Calculated properties

| compound | symmetry | case | theory | remark | average volume per atom [Å3/atom] | measured |
|---|---|---|---|---|---|---|
| Na2Au2SeS5 | C2, No. 5 | - | PBEsol | - | 22.8 | - |
| NbMnSb | P4/nmm, No. 129 | - | MACE-MPA-0 (machine-learned potential) | - | 18.0 | - |
| orthorhombic CaVO3 | Pnma, No. 62 | - | r²SCAN | - | 10.6 | - |
| Sr2MnReO6 | Fm-3m, No. 225 | - | BEEF-vdW | doubtful | 12.9 | - |
| La4AgS7 | C2/m, No. 12 | +1.2% biaxial strain in the (010) plane | PET-OMat-S (machine-learned potential) | - | 25.7 | - |
| Sc2VAlO6 | R3, No. 146 | - | SevenNet-l3i5 (machine-learned potential) | - | 10.7 | - |
| In4Al3N6Sb | R3m | - | r²SCAN | - | 15.5 | - |
| MnFeCo3Ni3 | Cccm | - | SevenNet-l3i5 (machine-learned potential) | - | 10.9 | - |
| C6H7FO3 | P1, No. 1 | at 1 GPa | rVV10 | - | 7.7 | C6H7FO3 (P1) at ambient pressure: volume = 8.39 Å³/atom (150 K, diffraction) |
| Ca8Mg5Zn | Cmmm, No. 65 | - | PBEsol | - | 31.1 | - |
| LaPdCuLi | R3m | - | PBEsol | - | 19.4 | - |
| SnSb2O6 | C2/c | -1.6% biaxial strain in the (001) plane | PBEsol | - | 12.6 | - |
| IrCo2Pd2 | P4/n, No. 85 | - | PBEsol | - | 12.9 | - |
| BaVCoP2 | I-4m2 | - | SevenNet-l3i5 (machine-learned potential) | - | 19.4 | - |
| Sn3Si3C8 | R3m, No. 160 | at 1.5 GPa | r²SCAN | - | 12.1 | - |
| Mg3SeTe2 | P-3m1, No. 164 | - | PBEsol | - | 23.8 | - |
| C16H22O8 | P-1 | at 1 GPa | rVV10 | doubtful: the cell isn't fully relaxed | 8.5 | C16H22O8 (P-1) at ambient pressure: volume = 9.77 Å³/atom (293 K, diffraction) |
| Ga3Al2N3Sb2 | Cm, No. 8 | - | r²SCAN | - | 17.5 | - |
| W3MoO12 | I4mm, No. 107 | +2% biaxial strain in the (110) plane | PET-MAD-S 1.6 (machine-learned potential) | - | 14.3 | - |
| ScPt5Sb | P4/mmm, No. 123 | +1.2% uniaxial strain along [100] | r²SCAN | - | 17.4 | - |
| Ga5Al3Se5S3 | P3m1, No. 156 | at 4.5 GPa | r²SCAN+D3(BJ) | - | 21.2 | - |
| Mg3HfAu4 | P4/mmm, No. 123 | - | PBEsol | - | 17.7 | - |
| YbIn | Pm-3m | - | rVV10 | - | 27.4 | volume = 27.60 Å³/atom (diffraction) |
| LiH3O2 | C2/m, No. 12 | -0.75% biaxial strain in the (001) plane | rev-vdW-DF2 | - | 7.5 | unstrained LiH3O2 (C2/m): volume = 7.59 Å³/atom (diffraction) |
| TiVMo2O6 | R3 | -1% uniaxial strain along [0001] | r²SCAN | - | 10.5 | - |
| ZrTi2Se6 | C2/m, No. 12 | -1% biaxial strain in the (001) plane | rev-vdW-DF2 | - | 23.4 | - |
| BeCdSe2 | I-42d, No. 122 | - | PBEsol | - | 21.7 | - |
| Nb4ZrSTe9 | Cm, No. 8 | - | rVV10 | - | 28.0 | - |
| K2MgIBr3 | Immm, No. 71 | at 1.5 GPa | r²SCAN | - | 33.4 | - |
| MgZnGe | P63/mmc, No. 194 | - | PET-OMAD-S (machine-learned potential) | - | 18.3 | - |
| MgSc2GeO6 | R3, No. 146 | - | MACE-MPA-0 (machine-learned potential) | - | 10.9 | - |
| C18H10Te4 | P-1, No. 2 | at 4.5 GPa | LDA | - | 9.9 | - |